Formula, Space group, Theory, Volume [Å³ per atom], experiment
Pd6PtAu2Hg9 intermetallic, Cmmm, DFT-r2SCAN, 17.9, -
Ba2GeSi7O18, P1, DFT-r2SCAN, 15.0, -
tantalum gallium carbide Ta3Ga2C2, P-3m1, DFT-r2SCAN, 14.2, -
MgInSbTe, Pmn21, r2SCAN+rVV10, 34.2, -
Ti14W4B4C17, R-3m, DFT-r2SCAN, 9.8, -
Li2ZnGaAlS5, C222, r2SCAN+rVV10, 19.4, -
zinc(II) iodide (ZnI2), P1, r2SCAN+rVV10, 36.0, -
RaRhAl4, P4/nbm, DFT-r2SCAN, 24.6, -
Li2Cu8Sn3, P-3m1, r2SCAN+rVV10, 14.3, -
BaLaScOsSiO3, P4/nmm, DFT-r2SCAN, 16.7, -
scandium indium aluminum oxide ScInAl2O6, P21/m, DFT-r2SCAN, 11.5, -
Li4Cu2SbAsS8, P1, DFT-r2SCAN, 20.3, -
Li15MnO7N, Pm, PBE0, 8.2, -
copper magnesium titanium oxide Cu2MgTiO4, C2/m, DFT-HSE06, 11.4, -
palladium telluride Pd27Te5, F-43m, DFT-r2SCAN, 16.1, -
LiBSe2, I-42d, r2SCAN+rVV10, 17.6, -
KPd2 intermetallic, Fd-3m, DFT-r2SCAN, 19.9, -
tin telluride Sn5Te6, R-3m, r2SCAN+rVV10, 31.8, -
NiSnTeO6, P-31c, DFT-HSE06, 10.9, -
Cu2HgSnTe4, Pna21, r2SCAN+rVV10, 29.9, -
HfGe2, P4/nmm, DFT-r2SCAN, 18.6, HfGe2 (Cmcm): volume 18.03 Å³/atom (diffraction)
ScMgPd2 intermetallic, Fm-3m, DFT-r2SCAN, 16.9, -
Sr3GeO, P63/mmc, DFT-HSE06, 26.1, Sr3GeO (Pnma): volume 25.73 Å³/atom (diffraction)
NaBa5As2O, I4/mcm, r2SCAN+rVV10, 37.6, -